crystal  space group  system  functional  remark  result  measured
Ta2Nb2Mo3Pt  Pmmm  -  LDA  -  density of states within about 0.4 eV of the Fermi level 0.700 states/eV per atom  -
cinnabar (mercury sulfide)  -  +3% equibiaxial strain in (0001), other strain components zero  rev-vdW-DF2  -  lowest optical phonon at the zone centre (negative if imaginary) 36.47 cm⁻¹  -
Sc2Se3 (scandium(III) selenide)  Pnma  -  r2SCAN+rVV10  -  hole mass (harmonic mean over directions) 0.546 m_e  -
VCr3B2  Fmm2  -  PBEsol  -  energy of formation -0.47 eV/atom  -
Ag3VO4 (silver orthovanadate)  Imm2  -  PBEsol  -  volume 14.2 Å³/atom  Ag3VO4 (C2/c): volume 14.58 Å³/atom (100 K, diffraction)
HgPbS2  Cm  -  r²SCAN  doubtful  mean electron mass 0.63 m_e  -
ordered Mg0.2Cd0.2Hg0.6S  R3m  -3% biaxial strain parallel to (10-10)  r²SCAN  -  energy relative to the unstrained cell 10.58 meV/atom; mean in-plane stress, positive in tension -2.215 GPa  -
ZnAu2GeS2Se2  C2  -  r²SCAN  without LO-TO splitting  top optical phonon 376 cm-1  -
Ag2CuSnS4  I-4  -  HSE06  -  volume 22.4 Å³/atom  -
CaIrP  P-6m2  -  WC  -  volume 19.4 Å³/atom  -
BaIrF6  R-3m  -  v2-sregTM  -  density of states within about 0.2 eV of the Fermi level 0.773 states/eV per atom; spin polarisation near the Fermi level -99.35 %; largest spin moment on one atom 0.707 μB  -
HfNbSi2C4  P3m1  -  HSE06  -  density of states within about 0.2 eV of the Fermi level 0.331 states/eV per atom  -
Fr2GeCl4  I4/mmm  -  r²SCAN  -  volume 35.4 Å³/atom  -
LiSe3S5  P1  -  HSEsol  doubtful: it includes the strain energy of another functional's geometry  energy of mixing from LiSe8 and LiS8 in the C2/m structure 16.90 meV/atom  -
MgPtPdSn  F-43m  -  SevenNet-l3i5 (machine-learned potential)  -  elastic constant C11 125.7 GPa; elastic constant C12 137.5 GPa; elastic constant C44 47.72 GPa  -
BaPt5  P6/mmm  -  r2SCAN+D3(BJ)-ATM  -  density of states within about 0.4 eV of the Fermi level 0.637 states/eV per atom  -
Mg4ZnS3Se2  R3m  -0.5% biaxial strain in the (0001) plane  optPBE-vdW  -  energy relative to the unstrained cell 0.448 meV/atom; mean in-plane stress, positive in tension -0.526 GPa  -
Fe3Al2Si  P4/mmm  -  LDA  -  computed band gap 0.00 eV  -
Tl2Ti2O7  C2/m  -  r2SCAN+D3(BJ)-ATM  -  hole mass (harmonic mean over directions) 1.418 m_e; highest zone-centre vibration of the computed cell 854.2 cm⁻¹  -
ordered LiZnAs0.25P0.75  Cm  -  r²SCAN  -  hole mass (harmonic mean over directions) 0.245 m_e; highest zone-centre vibration of the computed cell 354.4 cm⁻¹; energy of mixing from LiZnAs and LiZnP in the P63mc structure 3.130 meV/atom  -
ordered Sn0.25Ge0.75Se0.5S0.25Te0.25  Pm  -  HSEsol  doubtful: it includes the strain energy of another functional's geometry  energy of mixing from SnGe3Se3Te and SnGe3S3Te in the Pm structure 4.200 meV/atom  -
YbNi4Zn  F-43m  -  BEEF-vdW  -  volume 13.7 Å³/atom  -
RbLiMgCl4  I4mm  -  PBEsol  -  lowest optical phonon at the zone centre (negative if imaginary) -162.4 cm⁻¹; mean electronic relative permittivity 2.620; long-wavelength refractive index (mean over directions) 1.619; birefringence (extraordinary less ordinary index) -0.018  -
SnGeSi  P3m1  -  r²SCAN  -  lowest optical phonon at the zone centre (negative if imaginary) 48.00 cm⁻¹  -